Computed values

We ran DFT (PBEsol) on Zn3Ga2Se6 (R3) (+1% (10-10) biaxial strain) and found that its volume is 24 Å³ per atom. When FeCoAl2 (P4/mmm) (P4/mmm order with 33% unlike pairs) is calculated with DFT (LDA), the volume is 11 Å³ per atom. We ran rev-vdW-DF2 on Ga2SeS (Cm) (-1% uniaxial deformation along [100]) (remark: doubtful: it relaxed to a cell whose proportions differ from the given one's by over 8%) and found that its volume is 23 Å³ per atom. When Hf4CoNi3Si4 (Pm) is calculated with MACE-MPA-0 (machine-learned potential), the volume is 15 Å³ per atom. When MgSnO2 (I4mm) is calculated with DFT (LDA), the volume is 16 Å³ per atom. When C10H2CuF12O4 (P-1) (P = 4 GPa) is calculated with optPBE-vdW, the volume is 10 Å³ per atom. In experiments on C10H2CuF12O4 (P-1) at ambient pressure, the volume is 12.02 Å³/atom (100 K, diffraction). When SiGe (P-6m2) (+1.5% (10-10) biaxial strain) is calculated with GFN1-xTB (tight binding), the volume is 24 Å³ per atom. We ran GAM on GeSi8C (Cm) and found that its volume is 18 Å³ per atom. We ran BEEF-vdW on Ti4C3O (R-3m) and found that its volume is 10 Å³ per atom. We ran DFT (PBEsol) on FePt12In3 (P4/mmm) and found that its volume is 16 Å³ per atom. When HfNb3O8 (R-3m) (+2% (0001) biaxial strain) is calculated with PET-OMAD-S (machine-learned potential), the volume is 10 Å³ per atom. When CCl3F3Si (C2/m) is calculated with rVV10, the volume is 20 Å³ per atom. Experimentally, CCl3F3Si (C2/m) has a volume of 21.24 Å³/atom (diffraction). When Au3Ag4Cu2Sb3 (P3m1) is calculated with hybrid DFT (HSE06), the volume is 19 Å³ per atom. When CuZrP2 (P4/nmm) (P = 6 GPa) is calculated with mBEEF, the volume is 14 Å³ per atom. When BaZnCd6 (P4/mmm) is calculated with DFT (PBEsol), the volume is 25 Å³ per atom. We ran PET-OMAD-S (machine-learned potential) on spinel zinc gallium oxide (Fd-3m) (+1% (001) biaxial strain) and found that its volume is 10 Å³ per atom. When VPb (P213) is calculated with BEEF-vdW, the volume is 20 Å³ per atom. We ran rVV10 on ethanenitrile (P21/c) (P = 6 GPa) and found that its volume is 8 Å³ per atom. When C2H3N (P21/c) at ambient pressure is measured, the volume is 9.72 Å³/atom (293 K, diffraction). We ran DFT (LDA) on Cr3Ni5 (Cmmm) (remark: doubtful) and found that its volume is 10 Å³ per atom. We ran r2SCAN-L on BaV5O8 (P4/m) and found that its volume is 11 Å³ per atom. When Au6Al (R-3) (P = 20 GPa) is calculated with SevenNet-l3i5 (machine-learned potential), the volume is 16 Å³ per atom. When ruthenium(IV) sulfide (P42/mnm) is calculated with DFT (r2SCAN), the volume is 17 Å³ per atom. Measurements on RuS2 (Pa-3) find a volume of 14.72 Å³/atom (diffraction). When LaYFe2CGe2 (Cm) is calculated with PET-OMat-S (machine-learned potential), the volume is 17 Å³ per atom. We ran PET-MAD-S 1.6 (machine-learned potential) on AuCd-type MoPt (+1% uniaxial deformation along [100]) and found that its volume is 15 Å³ per atom. When barium zirconium oxide (P21/m) is calculated with DFT (r2SCAN), the volume is 22 Å³ per atom. Measurements on BaZrO3 (Pm-3m) find a volume of 14.73 Å³/atom (diffraction). We ran EAM (force field) on TiAgAl3 (P3m1) (P = 15 GPa) and found that its volume is 16 Å³ per atom. We ran DFT (r2SCAN) on Ru5Al2In (Cmmm) and found that its volume is 14 Å³ per atom. When Pb7SnS6Se2 (C2/m) (-0.5% (100) biaxial strain) is calculated with PET-OMAD-S (machine-learned potential), the volume is 26 Å³ per atom. When Ca3V2O7 (I4/mmm) is calculated with DFT (r2SCAN), the volume is 11 Å³ per atom. We ran SevenNet-0 (machine-learned potential) on CaMgAg3AuIn2 (R3m) (R3m order with 50% unlike pairs) and found that its volume is 21 Å³ per atom. We ran DFT (PBEsol) on Ta2WCo9 (R3m) (+1.5% biaxial strain in the (10-10) plane) and found that its volume is 12 Å³ per atom. We ran r2SCAN0 on wurtzite magnesium telluride (-1.5% uniaxial deformation along [11-20]) and found that its volume is 33 Å³ per atom. Experiment gives unstrained MgTe (P63mc) a volume of 33.00 Å³/atom (diffraction).